formula & space group & system & theory & remark & calculated E$_{g}$ [eV] & experiment \\
\hline
ZnCdGeSiO6 & R3 & - & GW (G0W0@PBE) & - & 3.83 & - \\
rhombohedral InGaAsSb & R3m & - & PBEsol+D3(BJ) & - & 0.00 & - \\
trigonal Nb$_{2}$CoCuSn$_{2}$ & P3m1 & (11$\bar{2}$0)-oriented surface, film thickness 4.3 Å & r2SCAN meta-GGA & - & 0.00 & - \\
In5GaTe5Se & - & sheet & HSE06@PBE & - & 1.82 & - \\
matlockite-type SrFBr & - & (100)-oriented surface, film thickness 8.3 Å & PBE0@PBE & - & 6.12 & - \\
trigonal ScInGa$_{2}$O$_{6}$ & P$\bar{3}$m1 & - & DFT (PBE) & - & 2.16 & - \\
monoclinic SnPtS$_{2}$Se$_{2}$ & Pm & - & DFT (PBE) & - & 0.24 & - \\
Cs2O & R-3m & (11-20) surface, 6.4 Å film & r2SCAN meta-GGA & - & 0.90 & bulk Cs2O (R-3m): band gap = 2.0 eV \\
tetragonal gallium antimonide & I$\bar{4}$m2 & - & DFT (PBEsol) & - & 0.00 & GaSb (zincblende, F-43m): band gap = 0.73 eV (300 K) \\
trigonal RhRu$_{2}$ & P$\bar{3}$m1 & (0001)-oriented surface, film thickness 13.2 Å & DFT-LDA & - & 0.00 & - \\
orthorhombic YSc$_{2}$N$_{3}$ & Immm & (010)-oriented surface, film thickness 9.3 Å & DFT (PBEsol) & doubtful: the gap is so narrow that the bands may be crossed or inverted & 0.04 & - \\
zinc-blende InSb & F-43m & (110) surface, 9.4 Å film & DFT (PBEsol) & - & 0.78 & bulk InSb (sphalerite, F-43m): band gap = 0.17 eV (300 K, direct) \\
α-magnesium chloride & R$\bar{3}$m & - & r2SCAN meta-GGA & - & 6.40 & band gap = 9.2 eV \\
orthorhombic SrCaNbTiO$_{6}$ & Pmmm & - & DFT-LDA & - & 0.00 & - \\
orthorhombic iron diboride & Pnma & - & HSE06 hybrid DFT & - & 1.20 & - \\
HfGeO4 & I41/a & (001) surface, 10.4 Å film & HSE06@PBE & - & 5.63 & - \\
Ge2SSe & P21/m & sheet, 1 layer & HSE06@PBE & - & 1.71 & bulk Ge2SSe (alloy, Pnma): band gap = 1.28 eV (optical absorption) \\
tetragonal HfZrSi$_{2}$O$_{8}$ & I$\bar{4}$ & - & HSEsol & - & 5.96 & - \\
monoclinic HfSSe & P2/m & nanosheet, 2-layer slab & HSE06@PBE & - & 1.45 & - \\
hexagonal ordered Cd$_{0.5}$Zn$_{0.5}$ & P$\bar{6}$m2 & (11$\bar{2}$0)-oriented surface, film thickness 7.3 Å & PW91 & - & 0.00 & - \\
4H-silicon carbide & - & (10$\bar{1}$0)-oriented surface, 10.7 Å film with H-terminated surfaces & HSE06@PBE & - & 3.57 & bulk SiC (4H, P63mc): band gap = 3.2 eV (300 K) \\
Mg3Sn & Cmmm & - & revPBE+D3 & - & 0.00 & - \\
Ge4Se3S & - & sheet & HSE06 hybrid DFT & - & 1.76 & - \\
rhombohedral ordered PbS$_{0.8}$Se$_{0.2}$ & R$\bar{3}$m & (11$\bar{2}$0)-oriented surface, film thickness 4.2 Å & MS2 & - & 1.89 & - \\
wurtzite boron nitride & - & - & DFT (PBEsol) & - & 4.96 & BN (hexagonal, P63/mmc): band gap = 5.95 eV \\
Na3Cu2F5 & I4/mmm & - & DFT (PBEsol) & - & 0.22 & - \\
rock-salt sodium chloride & - & (110)-oriented surface, film thickness 15.8 Å & HSEsol & - & 5.66 & bulk NaCl (Fm-3m): band gap = 8.6 eV (298 K) \\
hcp silver & - & (0001)-oriented surface, film thickness 9.5 Å & WC+SOC & - & 0.00 & bulk Ag (Fm-3m): band gap = 0 eV (a metal, no gap) \\
orthorhombic SnGeHf$_{2}$O$_{8}$ & Imm2 & - & HSE06 hybrid DFT & - & 3.76 & - \\
cubic ordered Al$_{0.75}$In$_{0.25}$Sb & P$\bar{4}$3m & - & GW (G0W0@PBE) & - & 1.24 & - \\
monoclinic ordered Ge$_{0.875}$Si$_{0.125}$ & C2/m & - & DFT (PBE) & - & 0.00 & - \\
cubic WSBr & F$\bar{4}$3m & - & DFT-LDA & - & 0.79 & - \\